formula & space group & system & theory & remark & result & experiment \\
\hline
Mn2CoS2O4 & Cm & +0.8% uniaxial strain along [010] & PBEsol+DMFT & - & highest long-lived on-site d-electron moment in the paramagnetic (PM) phase 3.046 μB; largest instantaneous d-shell magnetic moment 3.259 μB & - \\
hexagonal Cu$_6$InSn & No. 187 & - & HISS & - & electronic DOS in a window of about ±0.2 eV centered on the Fermi energy 0.227 states/eV per atom & - \\
trigonal CdHg$_5$SSe$_5$ & No. 156 & - & r2SCAN & - & arithmetic mean of the Voigt and Reuss shear moduli 13.56 GPa; E$_{VRH}$ 37.37 GPa; C11 70.05 GPa; C12 45.11 GPa; C13 37.06 GPa; C33 81.59 GPa & - \\
tetragonal NbSi$_5$C$_6$ & No. 115 & - & r2SCAN & - & volume 11.0 A^3/atom & - \\
triclinic C$_{14}$H$_{10}$N$_4$O$_4$ & No. 2 & -0.8% uniaxial strain along [100] & r²SCAN+D3(BJ) & - & length of lattice vector a 3.597 Å; b-axis lattice constant 7.531 Å; c lattice constant 12.29 Å; calculated density 1.536 g/cm3; mean NN distance 1.139 Å; smallest first-neighbour distance of carbon 1.080 Å & C14H10N4O4 (P-1): a = 3.684, b = 7.582, c = 12.451 Å (single crystal, 298 K, single-crystal X-ray diffraction, on the paper's own axes) \\
orthorhombic Na$_2$SiSe$_3$ & No. 36 & - & r2SCAN & - & calculated smallest direct gap 2.871 eV & - \\
hexagonal W$_2$Fe$_3$Si & No. 194 & spins parallel & r2SCAN & doubtful & volume 12.7 A^3/atom & - \\
tetragonal RhIn$_3$ & No. 136 & - & HSE06 & - & electronic DOS in a window of about ±0.4 eV centered on the Fermi energy 0.213 states/eV per atom & - \\
rhombohedral B$_5$PAs$_3$Sb & No. 160 & -1% biaxial strain in the (0001) plane & TASK & - & hole effective mass (harmonic mean over directions) 0.250 mₑ & - \\
Ni2GeSi & P21/m & +1% biaxial strain in the (001) plane & r2SCAN & - & volume 12.7 A^3/atom & - \\
trigonal Cu$_3$PO$_4$ (cuprous phosphate) & No. 164 & - & r²SCAN+D3(BJ) & - & electron band mass 0.82 mₑ & - \\
monoclinic NaLa$_2$TaO$_6$ & No. 14 & +2.4% biaxial strain in the (100) plane, other dimensions held & PBEsol & - & calculated smallest direct gap 4.099 eV & - \\
Ga4Al2N5P & Cm & - & r²SCAN0 & - & calculated smallest direct gap 1.988 eV; optical transition energy (median) 8.831 eV & - \\
Cu3AlS4 & I-42m & - & MACE-MPA-0 (machine-learned potential) & - & arithmetic mean of the Voigt and Reuss shear moduli 24.94 GPa; E$_{VRH}$ 67.43 GPa; C11 93.72 GPa; C12 66.77 GPa; C13 67.09 GPa; C33 94.43 GPa & - \\
tetragonal Pb$_2$CuFeO$_3$S & No. 129 & - & PBEsol+DMFT & - & highest long-lived on-site d-electron moment in the paramagnetic (PM) phase 4.648 μB; largest instantaneous d-shell magnetic moment 4.681 μB & - \\
rhombohedral SrGe$_2$P$_2$ & No. 166 & +0.75% uniaxial strain along [0001] & LDA & - & electronic DOS in a window of about ±0.2 eV centered on the Fermi energy 0.072 states/eV per atom & - \\
CdH2F4 & Fddd & - & vdW-DF2 & - & bulk modulus B$_0$ 65 GPa & - \\
La4AsTe3 & R-3m & - & r2SCAN & - & volume 33.0 A^3/atom & - \\
tetragonal VCrPt$_2$ & No. 123 & - & rev-vdW-DF2 & doubtful: the run may have ended in a false, metastable or unconverged electronic or spin state & net spin moment 0.18 μB per atom & - \\
rhombohedral CaMg$_2$Co$_6$Ni$_3$ & No. 166 & - & PBE & - & formation energy from the elements -0.02 eV atom⁻¹ & - \\
Ca5Au4Mg & P4/mmm & +1.2% uniaxial strain along [001] & SOGGA & - & electronic DOS in a window of about ±0.2 eV centered on the Fermi energy 0.660 states/eV per atom; total energy per atom referenced to zero strain 0.384 meV atom⁻¹; uniaxial stress (tension positive) 0.386 GPa & - \\
tetragonal CdSc$_2$Zr & No. 123 & +2.25% biaxial strain in the (001) plane, other dimensions held & WC & - & electronic DOS in a window of about ±0.2 eV centered on the Fermi energy 1.083 states/eV per atom; average Fermi velocity 2.272 10⁵ m/s & - \\
hexagonal WTiS$_2$Se$_2$ & No. 187 & -2.4% biaxial strain in the (0001) plane & r²SCAN+D3(BJ) & - & relative change in the (0001) interplanar spacing 1.147 % & - \\
monoclinic C$_{10}$H$_{10}$Cl$_6$IN$_2$P & No. 12 & - & r²SCAN+D3(BJ) & - & volume 14.6 A^3/atom & - \\